Calculated properties

Calculations on CoNiCuSn2 (P3m1) with PBEsol (remark: without LO-TO splitting) yield a top zone-centre optical mode of 272 cm⁻¹.

With r2SCAN+D3(BJ)-ATM+SOC, we obtain for K4H4TeSSe2 (Cm) a volume of 25.8 Å3/atom.

With r2SCAN, we obtain for PbZn3Te4 (P-43m) (remark: doubtful: the gap is so narrow that the bands may be inverted) an electron band mass of 0.16 m₀.

Calculations on Ag2InSnSb2 (R3m) with HSE06 yield a single-crystal elastic constant C33 of 68.70 GPa, a single-crystal elastic constant C44 of 3.45 GPa, a polycrystalline Poisson's ratio ν (Hill average) of 0.450, an isotropic aggregate VP of 3.000 km/s, a S-wave velocity of the polycrystalline material of 0.908 km/s and a θD^el of 104.2 K.

Calculations on HfRuFe4 (F-43m) with r2SCAN yield a lowest optical phonon frequency at Γ (imaginary shown as negative) of 148.6 cm⁻¹.

Calculations on white phosphorus (P-1) (at p = 1.5 GPa) with r2SCAN+D3(BJ) yield a volume of 23.2 Å3/atom. Measurements on P (P-1) at ambient pressure find a volume of 26.47 Å³/atom (158 K, diffraction).

With PBEsol, we obtain for La6Al2O (Fm-3m) (-0.75% uniaxial strain along [110]) (remark: without LO-TO splitting) a top zone-centre optical mode of 283 cm⁻¹.

With r2SCAN, we obtain for Sn5S2Se2Te (R3m) a volume of 27.7 Å3/atom.

Calculations on ScInS3 (P21/m) with rVV10 yield a volume of 25.1 Å3/atom.

Calculations on Sr2ZnI6 (C2/m) with rVV10 yield a calculated Eg of 1.81 eV.

Calculations on rhombohedral LaFeO3 (R-3c) (-1% uniaxial strain along [0001]) with LDA yield an electronic DOS in a window of about ±0.2 eV centered on the Fermi energy of 0.479 states/eV per atom, a spin polarization near the Fermi level of -50.07 % and a maximum spin magnetic moment on a single atom of 3.475 μ_B. Experimentally, unstrained LaFeO3 (Pnma) has an ordered moment of 4.6 μB (for Fe).

With mTASK, we obtain for InBiTe2 (R3m) a harmonic average of the effective mass of holes over crystal directions of 0.146 m₀.